DFT results

When cubic Sc-Zr-Ru-Fe compound ScZrRuFe (F-43m) is calculated with PET-OMat-S (machine-learned potential) (remark: without LO-TO splitting), the top zone-centre optical mode is 256 cm^-1.

When orthorhombic AlNbO4 (aluminum niobium oxide) (Pnc2) is calculated with r2SCAN (remark: without LO-TO splitting), the top zone-centre optical mode is 883 cm^-1.

We ran r2SCAN+D3(BJ) on Sr2AlTaO6 (Fm-3m) (on the lattice of Ba2AlTaO6) (remark: without LO-TO splitting) and found that its top zone-centre optical mode is 798 cm^-1.

We ran PBEsol on ScGeTe (P4/nmm) (remark: without LO-TO splitting) and found that its top zone-centre optical mode is 228 cm^-1.

When tetragonal TaZnGe2 (tantalum zinc germanide) (P4/nmm) is calculated with HSE06 (remark: without LO-TO splitting), the top zone-centre optical mode is 248 cm^-1.

We ran PBEsol on Ga6BAs7 (R3m) (remark: without LO-TO splitting) and found that its top zone-centre optical mode is 613 cm^-1.

When TaCo2As2 (P-3m1) (on the lattice of TaCo2P2) is calculated with PET-OMat-S (machine-learned potential) (remark: without LO-TO splitting), the top zone-centre optical mode is 391 cm^-1.

We ran r2SCAN on orthorhombic ordered Ga0.25Al0.75P0.75Sb0.25 (Pmm2) (on the lattice of GaAl3P3As) (remark: without LO-TO splitting) and found that its top zone-centre optical mode is 472 cm^-1.

When rhombohedral CaMnSi2O6 (R-3) (-3% uniaxial strain along [11-20], other dimensions held) is calculated with r2SCAN (remark: without LO-TO splitting), the top zone-centre optical mode is 1101 cm^-1.

When monoclinic ordered Cs1.5K0.5AuAs0.5P0.5 (Pm) (-2% biaxial strain in the (001) plane) is calculated with PBEsol (remark: without LO-TO splitting), the top zone-centre optical mode is 298 cm^-1.

When BaCo2F6 (P-31m) (+0.8% uniaxial strain along [11-20]) is calculated with HSE06 (remark: without LO-TO splitting), the top zone-centre optical mode is 440 cm^-1.

We ran PBEsol on cubic FeWF6 (iron tungsten fluoride) (Fm-3m) (remark: without LO-TO splitting) and found that its top zone-centre optical mode is 569 cm^-1.

As measured, unstrained MnSi (P213) has a highest zone-centre phonon of 447 cm⁻¹ (single crystal, 288 K, Raman scattering). When B20 MnSi (P213) (+0.75% biaxial strain in the (001) plane) is calculated with PET-OMat-S (machine-learned potential) (remark: without LO-TO splitting), the top zone-centre optical mode is 452 cm^-1.

When monoclinic Mg3Zn3S2Se4 (Cm) (+2% uniaxial strain along [010], other dimensions held) is calculated with HSE06 (remark: without LO-TO splitting), the top zone-centre optical mode is 337 cm^-1.

We ran PBEsol on rhombohedral Y2Se3 (yttrium selenide) (R-3c) (remark: without LO-TO splitting) and found that its top zone-centre optical mode is 201 cm^-1.

When tetragonal SnSi6C (P-42m) is calculated with MACE-MPA-0 (machine-learned potential) (remark: without LO-TO splitting), the top zone-centre optical mode is 464 cm^-1.

We ran PET-OMat-S (machine-learned potential) on trigonal AgCuF6 (silver copper fluoride) (P312) (remark: without LO-TO splitting) and found that its top zone-centre optical mode is 474 cm^-1.

We ran PBEsol on hexagonal Ti4InGeN2 (P-6m2) (remark: without LO-TO splitting) and found that its top zone-centre optical mode is 600 cm^-1.

When Cs2Ag2TiSe4 (C222) is calculated with MACE-MPA-0 (machine-learned potential) (remark: without LO-TO splitting), the top zone-centre optical mode is 290 cm^-1.

When tetragonal ordered Cd0.25Zn0.75O (P-4m2) is calculated with PBEsol (remark: without LO-TO splitting), the top zone-centre optical mode is 521 cm^-1.

We ran PBEsol on SnSiGe2 (P3m1) (remark: without LO-TO splitting) and found that its top zone-centre optical mode is 383 cm^-1.

When tetragonal AlPS4 (I-4) (+1.5% biaxial strain in the (001) plane) is calculated with PBEsol (remark: without LO-TO splitting), the top zone-centre optical mode is 543 cm^-1.

We ran PET-MAD-S 1.6 (machine-learned potential) on tetragonal AgCuTl2S4 (silver copper thallium sulfide) (I-42m) (+3.6% biaxial strain in the (001) plane, other dimensions held) (remark: without LO-TO splitting) and found that its top zone-centre optical mode is 266 cm^-1.

When Cs2KIrH6 (Fm-3m) is calculated with HSE06 (remark: without LO-TO splitting), the top zone-centre optical mode is 1998 cm^-1.

Measurements on WP2 (C2/m) find a highest zone-centre phonon of 508 cm⁻¹ (single crystal, Raman scattering). We ran r2SCAN on monoclinic WP2 (tungsten phosphide) (C2/m) (remark: without LO-TO splitting) and found that its top zone-centre optical mode is 482 cm^-1.

When tetragonal Zr-In compound Zr2In (I4/mmm) is calculated with SG4 (remark: without LO-TO splitting), the top zone-centre optical mode is 177 cm^-1.

We ran r2SCAN on rhombohedral V2S3 (vanadium sulfide) (R-3c) (at 6 GPa) (remark: without LO-TO splitting) and found that its top zone-centre optical mode is 460 cm^-1.

We ran PET-OMAD-S (machine-learned potential) on tetragonal CaAgAs (calcium silver arsenide) (I4/mmm) (on the lattice of CaLiAs) (remark: without LO-TO splitting) and found that its top zone-centre optical mode is 204 cm^-1.

We ran PBEsol on Zr4AlGa (I422) (remark: without LO-TO splitting) and found that its top zone-centre optical mode is 322 cm^-1.

We ran r2SCAN on monoclinic La3BiO3 (lanthanum bismuth oxide) (C2/m) (remark: without LO-TO splitting) and found that its top zone-centre optical mode is 458 cm^-1.

We ran HSE06+D3(BJ) on TiSn2Se6 (P-31m) (remark: without LO-TO splitting) and found that its top zone-centre optical mode is 285 cm^-1.

We ran PBEsol on orthorhombic ordered Cd0.5Mg0.5S (Pmn2_1) (+2.4% uniaxial strain along [001], other dimensions held) (remark: without LO-TO splitting) and found that its top zone-centre optical mode is 335 cm^-1.